First-principles data

## LuCrO3 (Pnma)
r2SCAN+U results
largest atomic moment: 2.38 μB
magnetisation: 0.00 T
lead of parallel spins over the best other order: -18 meV per magnetic atom
observed: ordered moment 2.76 μB (orthorhombic perovskite (GdFeO3 type), for Cr, 1.5 K, neutron powder diffraction)

## Pt₂VO₆ (platinum vanadium oxide) (P2/m)
r2SCAN+U results
largest atomic moment: 0.84 μB
magnetisation: 0.00 T
lead of parallel spins over the best other order: -9 meV per magnetic atom

## intermetallic ZrZn₂ (P6₃/mmc)
r2SCAN meta-GGA results
largest atomic moment: 0.71 μB
magnetisation: 0.26 T
size of the spin polarisation at Fermi level: 29 %
lead of parallel spins over the best other order: 45.6 meV per magnetic atom
observed: ZrZn2 (Fd-3m): saturation magnetisation 0.04 T

## Ba₃Nb₃O₆(BO₃)₂ (P6̄2m)
r2SCAN meta-GGA results
remark: the magnetic order is undecided
largest atomic moment: 0.48 μB
magnetisation: 0.13 T
size of the spin polarisation at Fermi level: 82 %
lead of parallel spins over the best other order: 0.0 meV per magnetic atom

## GdAlNb₂O₆ (gadolinium aluminum niobium oxide) (C2)
r2SCAN meta-GGA results
remark: the magnetic order is undecided
largest atomic moment: 6.86 μB
magnetisation: 0.66 T
lead of parallel spins over the best other order: 0.0 meV per magnetic atom

## CrCoB₃ (chromium cobalt boride) (Cmcm)
r2SCAN meta-GGA results
largest atomic moment: 1.68 μB
magnetisation: 0.00 T
size of the spin polarisation at Fermi level: 0.00 %
lead of parallel spins over the best other order: -34 meV per magnetic atom

## intermetallic Fe₂CoRh (P4/mmm)
r2SCAN meta-GGA results
largest atomic moment: 3.40 μB
magnetisation: 2.16 T
size of the spin polarisation at Fermi level: 56 %
lead of parallel spins over the best other order: 45 meV per magnetic atom

## Be₃CoS₄ (beryllium cobalt sulfide) (I4̄2m)
r2SCAN meta-GGA results
largest atomic moment: 2.31 μB
magnetisation: 0.00 T
lead of parallel spins over the best other order: -16 meV per magnetic atom

## intermetallic ScAgCd (I4mm)
r2SCAN+rVV10 results
remark: the magnetic order is undecided
largest atomic moment: 0.22 μB
magnetisation: 0.00 T
size of the spin polarisation at Fermi level: 0.00 %
lead of parallel spins over the best other order: -1 meV per magnetic atom

## Ca₂NiSbO₆ (P1̄)
r2SCAN+U results
remark: the magnetic order is undecided
largest atomic moment: 1.10 μB
magnetisation: 0.10 T
lead of parallel spins over the best other order: 1 meV per magnetic atom

## Bi₂FeAlO₆ (bismuth iron aluminum oxide) (Pc)
r2SCAN+U results
largest atomic moment: 3.89 μB
magnetisation: 0.00 T
lead of parallel spins over the best other order: -165.3 meV per magnetic atom

## CsFe₂GeAs (I4mm)
r2SCAN meta-GGA results
largest atomic moment: 2.87 μB
magnetisation: 0.00 T
size of the spin polarisation at Fermi level: 0.00 %
lead of parallel spins over the best other order: -219 meV per magnetic atom

## TiV3O (P4/nmm)
r2SCAN meta-GGA results
largest atomic moment: 0.88 μB
magnetisation: 0.00 T
size of the spin polarisation at Fermi level: 0.00 %
lead of parallel spins over the best other order: -10 meV per magnetic atom

## intermetallic Tb₁₂CuAl₃ (Im3̄m)
r2SCAN meta-GGA results
remark: 4f moments left out; the magnetic order is undecided
largest atomic moment: 0.12 μB
magnetisation: 0.06 T
size of the spin polarisation at Fermi level: 5 %
lead of parallel spins over the best other order: 0.0 meV per magnetic atom

## HfCoSn (P-62m)
r2SCAN meta-GGA results
largest atomic moment: 1.24 μB
magnetisation: 0.00 T
size of the spin polarisation at Fermi level: 0.00 %
lead of parallel spins over the best other order: -73 meV per magnetic atom

## intermetallic Co₃Pt (Pmmn)
r2SCAN meta-GGA results
largest atomic moment: 2.06 μB
magnetisation: 1.47 T
size of the spin polarisation at Fermi level: 51 %
lead of parallel spins over the best other order: 111 meV per magnetic atom
observed: Co3Pt (hexagonal, P63/mmc): saturation magnetisation 1.382 T